Simulation summary

| Crystal | Symmetry | observed | Functional | Result |
|---|---|---|---|---|
| CoIr | P3m1 | - | PBEsol | density of states within about 0.2 eV of the Fermi energy 1.078 states/eV per atom; avg. Fermi velocity vF 3.464 10⁵ m/s; spin polarization near the Fermi level -21.68 %; largest local spin magnetic moment μ_spin 1.585 Bohr magnetons; magnetocrystalline anisotropy energy (positive for an easy axis) -0.089 meV atom⁻¹; magneto-crystalline anisotropy energy (MAE) per volume (positive values favour an easy axis) -1.141 MJ/m³ |
| UIr3B2 | #191 | volume 13.24 Å³/atom (diffraction) | r2SCAN | mean atomic volume 13.5 Å3/atom |
| Be4ZnS5 | #119 | - | r2SCAN | hole conductivity effective mass (directional harmonic mean) 0.550 m₀ |
| BiScCl6 | R-3 | - | MS2 | computed direct band gap 3.424 eV |